Calculated properties

ferroelectric LiTaO3 in R3c by GGA-PBE => elastic tensor component C44 81.06 GPa, ν_VRH 0.223, polycrystalline longitudinal elastic wave velocity v_l 5.636 km/s, transverse sound velocity v_t of the polycrystalline aggregate 3.365 km/s, elastic-constant Debye temperature T_D 501.1 K [experiment: C44 94 GPa (trigonal, single crystal, constant electric field), Poisson's ratio 0.207 (trigonal, 298 K, Hill average of single-crystal elastic constants), longitudinal speed of sound 6.2 km/s (single crystal), transverse speed of sound 3.514 km/s (trigonal, 298 K, Hill average of single-crystal elastic constants), Debye temperature 452 K (diffraction, tantalum-rich crystal, X-ray Debye-Waller factor)]
monoclinic tantalum pentoxide in Cm, #8, neutral vacancy on the oxygen sublattice (site 11 of 11), calculated in a cell of 42 atoms by r²SCAN => average displacement of first-nearest-neighbor atoms away from the defect site -0.054 Å, largest displacement magnitude among host-lattice atoms 0.198 Å
monoclinic zirconium titanate in P2/c, #13 by HSE => calculated lowest direct band-gap energy E_dir 4.468 eV [experiment: ZrTiO4 (alloy, Pbcn): band gap 3.65 eV (diffuse reflectance at room temperature)]
α-sodium aluminate(11-20) slab, 5.7 Å thick by r²SCAN => ionization potential 5.92 eV
SrBiS2F, 2D sheet by r²SCAN => EA 4.20 eV
rhombohedral BaSrF4 in R-3m, #166 by GGA-PBE => calculated lowest direct band-gap energy E_dir 6.553 eV
monoclinic SnGe2N4 in Pm, #6 by GGA-PBEsol => heat of formation 0.04 eV/atom
trigonal Sc3In5BAl3N12 in P31m, #157 by r²SCAN => D_calc 5.177 g cm⁻³, avg. NN distance r_NN 1.928 Å, unit-cell edge length a 5.789 Å, lattice parameter c 10.71 Å, average distance from In to its 4 nearest neighbors 2.148 Å
rhombohedral MgZn4Te5(11-20) slab in R3m, #160, 8.7 Å thick by r²SCAN => specific surface energy 0.31 J/m²
cubic gallium antimonide, sulfur incorporated on the antimony sublattice, sublattice concentration 1/16 by GGA-PBEsol => unit-cell edge length a 6.097 Å, doped-site bond distance d_avg, averaged over the 4 nearest neighbours 2.510 Å, per-atom volume change ΔV/V_0 -0.860 %
orthorhombic SnSi2Ge3(010) slab in Imm2, #44, 18.2-Å-thick slab passivated with hydrogen by PW91 => calculated lowest direct band-gap energy E_dir 0.515 eV
L12-ordered Fe3Pt by revPBE => electronic DOS in a window of about ±0.2 eV centered on the Fermi energy 1.095 states/eV per atom, average electron speed at the Fermi level 2.902 10⁵ m/s, electron spin polarization in an energy window around E_F -66.46 %, largest local spin magnetic moment μ_spin 2.746 Bohr magnetons [experiment: ordered moment 2.7 μB (ordered fcc, for Fe)]
orthorhombic nickel monosilicide(001) slab in Pmmn, #59, 4.7 Å thick by MACE-MPA-0 (machine-learned potential) (remark: doubtful) => specific surface energy 1.80 J/m²
rhombohedral RuIr in R-3m, #166 by GGA-PBEsol => heat of formation -0.01 eV/atom
triclinic ScIn2Ga3Al6P12 in P1, #1 by LDA => calculated band gap 1.43 eV
tetragonal ScAlN2(110) slab in P4/mmm, #123, 4.3 Å thick by SCAN => ionization potential 3.62 eV
HfZrTi2O8 in C222 by GGA-PBE (remark: doubtful: the cell and its end members may not have kept one structure) => ΔE_mix vs. I-4m2 HfTiO4 and I-4m2 ZrTiO4 0.726 meV per atom
hexagonal HfMg(11-20) slab in P-6m2, #187, 7.6 Å thick by PET-OMat-S (machine-learned potential) => specific surface energy 1.20 J/m²
karrooite (magnesium dititanate) by r²SCAN => unit-cell edge length a 3.738 Å, lattice constant b 9.728 Å, lattice parameter c 10.00 Å, D_calc 3.652 g cm⁻³, avg. NN distance r_NN 1.891 Å, closest atom–atom distance 1.811 Å [experiment: a = 3.739, b = 9.719, c = 10.016 Å (powder XRD, on the paper's own axes), density 3.66 g/cm³]
hcp zinc(0001) slab in P6_3/mmc, #194, 12.3 Å thick by WC => electronic DOS in a window of about ±0.2 eV centered on the Fermi energy 0.168 states/eV per atom
rhombohedral sodium bismuth sulfide(11-20) slab in R-3m, #166, 4.0 Å thick by PBE+D3 => EA 2.38 eV
hexagonal Ti3Pb(0001) slab in P6_3/mmc, #194, 7.1 Å thick by r²SCAN => electron work function 4.18 eV
TaMoS2Se2 in P3m1, P substituting for S (next to 3 Mo), under -1.5% of biaxial strain in the (0001) plane, 1 in 8 by PBE+D3(BJ) => unit-cell edge length a 3.241 Å, lattice parameter c 12.26 Å, doped-site bond distance d_avg, averaged over the 3 nearest neighbours 2.407 Å, per-atom volume change ΔV/V_0 -1.178 %
tetragonal MoWO6 in P4mm, #99, neutral vacancy on the oxygen sublattice (next to 1 W), supercell size: 32 atoms, reference: pure elements by GGA-PBEsol => ΔE_f 3.34 eV